First-principles data

Task: estimate the DFT (PBE) result for OsNbSi (Ima2, #46).
Answer: cell volume per atom 15 Å3/atom

Task: estimate the r2SCAN meta-GGA result for Sn₂Cu₂La (P4/nmm, #129).
Answer: cell volume per atom 21 Å3/atom
In experiments on Sn2Cu2La (P4/nmm), the volume is 20.94 Å³/atom (diffraction).

Q: What does r2SCAN+rVV10 give for ScTiCl6 (P-1) (no spin)?
A: The cell volume per atom is 25 Å3/atom.

Q: What does DFT (PBE) give for B2 lead selenide?
A: The cell volume per atom is 27 Å3/atom.
As measured, PbSe (Fm-3m) has a volume of 28.71 Å³/atom (diffraction).

Q: What does r2SCAN+rVV10 give for BaTaO2(OH)3 (P1)?
A: The cell volume per atom is 11 Å3/atom.

Task: estimate the r2SCAN+U result for Fe₂TlF₇ (P4/mbm, #127).
Answer: cell volume per atom 15 Å3/atom

Q: What does r2SCAN meta-GGA give for RhNaK₂H₆ (Fm3̄m, #225)?
A: The cell volume per atom is 13 Å3/atom.

Task: estimate the r2SCAN meta-GGA result for HgTiB (P6₃/mmc, #194).
Answer: cell volume per atom 14 Å3/atom

Task: estimate the r2SCAN+rVV10 result for Rb₂TeBr₂F₄ (I4/mmm, #139).
Answer: cell volume per atom 27 Å3/atom

Q: What does r2SCAN+D4 give for Au₆SeS₂ (P4₂/nnm, #134)?
A: The cell volume per atom is 25 Å3/atom.

Task: estimate the r2SCAN meta-GGA result for V₂Ni₃S₆ (P3̄1m, #162).
Answer: cell volume per atom 15 Å3/atom

Q: What does r2SCAN+rVV10 give for PdLa₂Se₄ (P4/mmm, #123)?
A: The cell volume per atom is 27 Å3/atom.

Q: What does r2SCAN meta-GGA give for Al₂Ti₃Hf (P6̄m2, #187)?
A: The cell volume per atom is 17 Å3/atom.

Q: What does DFT (PBE) give for Be₇SiN₆ (Pm, #6)?
A: The cell volume per atom is 7 Å3/atom.

Q: What does r2SCAN meta-GGA give for Na2BaRuO5 (I4/mcm)?
A: The cell volume per atom is 16 Å3/atom.

Q: What does r2SCAN meta-GGA give for NbLaF₈ (Cccm, #66)?
A: The cell volume per atom is 18 Å3/atom.

Task: estimate the r2SCAN+rVV10 result for YH₂Cl (R3̄m, #166).
Answer: cell volume per atom 14 Å3/atom

Q: What does DFT (PBE) give for Ta₂Hf₃Fe₂O₁₃ (P1, #1)?
A: The cell volume per atom is 14 Å3/atom.

Task: estimate the rev-vdW-DF2 result for TaCsI₆ (R3̄, #148).
Answer: cell volume per atom 41 Å3/atom

Q: What does r2SCAN+rVV10 give for ThPbF₆ (Cmme, #67)?
A: The cell volume per atom is 16 Å3/atom.

Q: What does r2SCAN meta-GGA give for Na2CoO3 (Cmcm)?
A: The cell volume per atom is 16 Å3/atom.

Q: What does r2SCAN+U give for Tc₂Mo₂Ba₅O₁₅ (P6₃mc, #186)?
A: The cell volume per atom is 14 Å3/atom.

Q: What does DFT (PBE) give for Be₄OF₆ (F4̄3m, #216)?
A: The cell volume per atom is 10 Å3/atom.

Task: estimate the r2SCAN meta-GGA result for CuNaTe (P4/nmm, #129).
Answer: cell volume per atom 23 Å3/atom
Measurements on it find a volume of 22.73 Å³/atom (diffraction).